Calculated properties

With r2SCAN meta-GGA, we obtain for TlInRuH$_6$ [P312] a lowest q = 0 optical phonon frequency ν$_{opt}$ (minus sign if imaginary) of 32.22 cm⁻¹.

With r2SCAN meta-GGA, we obtain for CaPb$_4$Se$_3$S$_2$ [Cm] a lowest q = 0 optical phonon frequency ν$_{opt}$ (minus sign if imaginary) of 16.80 cm⁻¹, a mean clamped-ion dielectric constant of 12.18 and a directionally averaged long-wavelength refractive index of 3.490.

With MACE-MPA-0 (machine-learned potential), we obtain for Ru$_3$RhSn$_8$ [P422] a lowest q = 0 optical phonon frequency ν$_{opt}$ (minus sign if imaginary) of 65.13 cm⁻¹.

With r2SCAN meta-GGA, we obtain for SrPdAuSi2 [I-4m2] (+2.4% uniaxial strain along [110]) a lowest q = 0 optical phonon frequency ν$_{opt}$ (minus sign if imaginary) of 47.24 cm⁻¹.

Calculations on Sn3Te4 [R-3m] with rVV10 yield a lowest q = 0 optical phonon frequency ν$_{opt}$ (minus sign if imaginary) of 22.32 cm⁻¹.

Calculations on α-SrSiO$_3$ [C2/c] (biaxial ε$_∥$ = -0.8%, (100) plane) with PET-OMAD-S (machine-learned potential) yield a lowest q = 0 optical phonon frequency ν$_{opt}$ (minus sign if imaginary) of 84.41 cm⁻¹.

With DFT (PBEsol), we obtain for Cr$_2$IrAu$_5$ [I4/mmm] a lowest q = 0 optical phonon frequency ν$_{opt}$ (minus sign if imaginary) of 58.44 cm⁻¹.

With HSE06 hybrid DFT, we obtain for CaRuO$_4$ [I4$_1$/a] a lowest q = 0 optical phonon frequency ν$_{opt}$ (minus sign if imaginary) of 89.93 cm⁻¹.

With MACE-MPA-0 (machine-learned potential), we obtain for Al$_5$Ge$_3$ [P1] (at the lattice parameters of Si$_5$Ge$_3$) a lowest q = 0 optical phonon frequency ν$_{opt}$ (minus sign if imaginary) of 18.26 cm⁻¹.

Calculations on hcp Ag (biaxial ε$_∥$ = +1%, (11-20) plane) with HSE06 hybrid DFT yield a lowest q = 0 optical phonon frequency ν$_{opt}$ (minus sign if imaginary) of 64.21 cm⁻¹.

Calculations on Ga2Al2As3Sb [C2] (-3% biaxial strain in the (001) plane) with PET-OMAD-S+D3(BJ) (machine-learned potential) yield a lowest q = 0 optical phonon frequency ν$_{opt}$ (minus sign if imaginary) of 57.39 cm⁻¹.

With SevenNet-l3i5 (machine-learned potential), we obtain for CsRbLi2S2 [P4mm] a lowest q = 0 optical phonon frequency ν$_{opt}$ (minus sign if imaginary) of 60.38 cm⁻¹.

Calculations on PbHfO$_3$ [R3m] with DFT (PBEsol) yield a lowest q = 0 optical phonon frequency ν$_{opt}$ (minus sign if imaginary) of 71.97 cm⁻¹.

With PET-OMAD-S (machine-learned potential), we obtain for Ge$_9$C [R3m] a lowest q = 0 optical phonon frequency ν$_{opt}$ (minus sign if imaginary) of 43.65 cm⁻¹.

With r2SCAN meta-GGA, we obtain for CuInGeS$_4$ [I-4] a lowest q = 0 optical phonon frequency ν$_{opt}$ (minus sign if imaginary) of 84.14 cm⁻¹, a mean clamped-ion dielectric constant of 6.673, a mean phonon thermal conductivity κ$_{ph}$ at a temperature of 300 K of 7.606 W/m·K, a 300 K lattice thermal conductivity (LTC) transverse to the c axis of 6.527 W/m·K, a κ$_L$ along the c axis at room temperature of 9.765 W/m·K and an orientation-averaged phonon thermal conductivity at room temperature for isotopically pure material of 7.695 W/m·K.

Calculations on SnSi$_3$ [Cm] with DFT-LDA yield a lowest q = 0 optical phonon frequency ν$_{opt}$ (minus sign if imaginary) of 58.98 cm⁻¹.

Calculations on Mo$_2$N [R-3m] (P = 2 GPa) with HISS yield a lowest q = 0 optical phonon frequency ν$_{opt}$ (minus sign if imaginary) of 125.5 cm⁻¹.

Calculations on NbRh$_5$ [Cmmm] (biaxial ε$_∥$ = +1.2%, (001) plane) with r2SCAN meta-GGA yield a lowest q = 0 optical phonon frequency ν$_{opt}$ (minus sign if imaginary) of 135.7 cm⁻¹.

When unstrained BeO (P63mc) is measured, the electronic permittivity is 2.95 (square of refractive index) and the thermal conductivity is 370 W/(m K) (300 K). When unstrained BeO (bromellite, P63mc) is measured, the thermal conductivity is 370 W/(m K) (in the basal plane). Calculations on BeO [F-43m] (biaxial ε$_∥$ = +1.5%, (001) plane) with DFT (PBEsol) yield a lowest q = 0 optical phonon frequency ν$_{opt}$ (minus sign if imaginary) of 698.1 cm⁻¹, a mean clamped-ion dielectric constant of 3.140, a mean phonon thermal conductivity κ$_{ph}$ at a temperature of 300 K of 391.7 W/m·K, a 300 K lattice thermal conductivity (LTC) transverse to the c axis of 393.0 W/m·K, a κ$_L$ along the c axis at room temperature of 389.1 W/m·K and an orientation-averaged phonon thermal conductivity at room temperature for isotopically pure material of 401.9 W/m·K.

Calculations on CaMnF$_6$ [R-3] ([0001] axis strained uniaxially by -1.5%) with HISS yield a lowest q = 0 optical phonon frequency ν$_{opt}$ (minus sign if imaginary) of 50.89 cm⁻¹.

With PET-OMat-S (machine-learned potential), we obtain for TaCuGe [P6$_3$/mmc] (at the lattice parameters of ZrCuGe) a lowest q = 0 optical phonon frequency ν$_{opt}$ (minus sign if imaginary) of 60.30 cm⁻¹.

With r2SCAN meta-GGA, we obtain for ZrTiZn$_4$ [F-43m] (+2.25% biaxial strain in (001), no Poisson relaxation) a lowest q = 0 optical phonon frequency ν$_{opt}$ (minus sign if imaginary) of 101.2 cm⁻¹.

With r2SCAN meta-GGA, we obtain for CsCu$_2$BiCl$_6$ [R-3] ([0001] axis strained uniaxially by -1%) a lowest q = 0 optical phonon frequency ν$_{opt}$ (minus sign if imaginary) of 23.36 cm⁻¹, a mean clamped-ion dielectric constant of 3.307, a directionally averaged long-wavelength refractive index of 1.818 and a birefringence (n$_e$ − n$_o$) of -0.311.

With r2SCAN meta-GGA, we obtain for GaB$_2$P$_3$ [P3m1] a lowest q = 0 optical phonon frequency ν$_{opt}$ (minus sign if imaginary) of 115.2 cm⁻¹.

With optPBE-vdW, we obtain for CaYSeS [R3m] a lowest q = 0 optical phonon frequency ν$_{opt}$ (minus sign if imaginary) of 149.5 cm⁻¹.

With PET-OMat-S (machine-learned potential), we obtain for Ba$_3$PCl$_3$ [Pm-3m] a lowest q = 0 optical phonon frequency ν$_{opt}$ (minus sign if imaginary) of 47.48 cm⁻¹, a mean phonon thermal conductivity κ$_{ph}$ at a temperature of 300 K of 2.185 W/m·K and an orientation-averaged phonon thermal conductivity at room temperature for isotopically pure material of 2.192 W/m·K.

With HSEsol, we obtain for Nb$_4$Mo$_3$Pt [Pmmm] a lowest q = 0 optical phonon frequency ν$_{opt}$ (minus sign if imaginary) of 101.0 cm⁻¹.

Calculations on Hf$_2$TiSe$_3$S$_3$ [P1] (P = 6 GPa) with PET-OMAD-S+D3(BJ) (machine-learned potential) yield a lowest q = 0 optical phonon frequency ν$_{opt}$ (minus sign if imaginary) of 74.06 cm⁻¹.

With PET-MAD-S 1.6+D3(BJ) (machine-learned potential), we obtain for HfZrS$_2$Se$_2$ [Cm] a lowest q = 0 optical phonon frequency ν$_{opt}$ (minus sign if imaginary) of 61.73 cm⁻¹.

Calculations on Cd$_3$Hg$_2$S$_2$Te$_3$ [Imm2] with r2SCAN meta-GGA yield a lowest q = 0 optical phonon frequency ν$_{opt}$ (minus sign if imaginary) of 20.66 cm⁻¹.

Calculations on YPd [Cmcm] (-2.4% uniaxial strain along [010]) with HSE06 hybrid DFT yield a lowest q = 0 optical phonon frequency ν$_{opt}$ (minus sign if imaginary) of 91.77 cm⁻¹.

With r2SCAN meta-GGA, we obtain for CaMgSe$_2$ [R-3m] a lowest q = 0 optical phonon frequency ν$_{opt}$ (minus sign if imaginary) of 116.5 cm⁻¹, a mean phonon thermal conductivity κ$_{ph}$ at a temperature of 300 K of 5.758 W/m·K, a 300 K lattice thermal conductivity (LTC) transverse to the c axis of 5.378 W/m·K, a κ$_L$ along the c axis at room temperature of 6.519 W/m·K and an orientation-averaged phonon thermal conductivity at room temperature for isotopically pure material of 6.030 W/m·K.